We ran r²SCAN+rVV10 on γ-In2S3 (P-3m1) and found that its volume is 23 Å³ per atom. In the lab, In2S3 (R-3c) shows a volume of 21.83 Å³/atom (diffraction).
When AgHg2InS4 (I-42m) is calculated with r2SCAN, the volume is 25 Å³ per atom.
We ran LDA on MAX-phase Mo2GaC and found that its volume is 13 Å³ per atom.
When CdZn2S3 (Cmc21) is calculated with r2SCAN, the volume is 21 Å³ per atom.
We ran B3LYP on LiAu31S16 (R-3m) (no spin) and found that its volume is 26 Å³ per atom.
We ran r2SCAN on LaMg2 (P63/mmc) and found that its volume is 28 Å³ per atom. In experiments on LaMg2 (Fd-3m), the volume is 28.27 Å³/atom (diffraction).
We ran r²SCAN+rVV10 on AgScSe2 (P212121) and found that its volume is 22 Å³ per atom.
When Ga7Al8SiSb16 (P1) is calculated with HSEsol, the volume is 28 Å³ per atom.
We ran HSE06 on RbSnIO6 (P6322) and found that its volume is 17 Å³ per atom.
We ran r²SCAN+rVV10 on Ca3Cu11 (Immm) and found that its volume is 16 Å³ per atom.
We ran r²SCAN+rVV10 on Ba4In2Te2Se5 (Pnma) and found that its volume is 39 Å³ per atom.
When Sr3Al2O6 (R32) is calculated with r2SCAN, the volume is 15 Å³ per atom.
When CrVO3 (R3c) is calculated with r²SCAN+U+rVV10, the volume is 10 Å³ per atom.
When Ca3V10O25 (P1) is calculated with r²SCAN+U, the volume is 13 Å³ per atom.
When L12 FePt3 (Pm-3m) is calculated with r2SCAN, the volume is 15 Å³ per atom. Experiment gives it a volume of 14.42 Å³/atom (diffraction).
We ran r²SCAN+U on barium cobalt vanadate (BaCo2V2O8) (I41/acd) and found that its volume is 13 Å³ per atom. In experiments on it, the volume is 12.55 Å³/atom (298 K, diffraction).
We ran r2SCAN on ScTi2N2 (C2/m) and found that its volume is 12 Å³ per atom.
When cubic perovskite strontium germanate is calculated with HSEsol, the volume is 11 Å³ per atom. When SrGeO3 (C2/c) is measured, the volume is 15.91 Å³/atom (293 K, diffraction).
We ran r2SCAN on Pd9GaSn2 (I4mm) and found that its volume is 16 Å³ per atom.
We ran r²SCANh on PbZn11Mo12O48 (C2) and found that its volume is 11 Å³ per atom.
When yttrium heptatantalate (YTa7O19) (P-6c2) is calculated with r2SCAN, the volume is 12 Å³ per atom.
We ran r2SCAN on Ag4Sn (I4/m) and found that its volume is 18 Å³ per atom.
We ran vdW-DF-cx on TaTe3 (Cmcm) and found that its volume is 26 Å³ per atom.
We ran r2SCAN on Zr4NiIr (I422) and found that its volume is 19 Å³ per atom.